crystal; space group; case; theory; remark; result; experiment
CsCl-type IK; -; (110) face, 12.3 Å thick layer; PBE+D4; -; computed minimum vertical band gap 3.040 eV; bulk IK (rocksalt, Fm-3m): band gap = 6.0 eV
B1 SeY; -; substitutional phosphorus impurity at the selenium site (PSe), site fraction 1/16; SevenNet-l3i5 (machine-learned potential); -; ΔE_sub -0.30 eV; -
Ag4BrClI2; I4mm; -; PBE+D3(BJ); -; ΔEf -0.40 eV atom⁻¹; -
orthorhombic GeNi; -; -; DFT (PBE); -; V/N 13.7 Å3/atom; volume = 13.40 Å³/atom (diffraction)
wurtzite AlP; P63mc; (10-10) surface, 16.7 Å film; hybrid DFT (HSE06); -; computed band gap Eg 2.57 eV; bulk AlP (F-43m): band gap = 2.43 eV
rutile ZnF2; P42/mnm; (110) surface, 6.7 Å film; WC; -; surface energy 0.50 J/m^2; -
Al3N6Sc2Y; Cm; -; DFT (PBE); -; "density ρ 4.286 g/cc; mean nearest-neighbor separation 2.027 Å; a 16.38 Å; lattice parameter b 3.140 Å; c-axis length 5.389 Å; angle β between the conventional lattice vectors a and c 106.0 °"; -
BIr3Li3Zr2; R3m; -; DFT (PBEsol); doubtful; average DOS within approximately ±0.4 eV of the Fermi level 0.485 states/eV per atom; -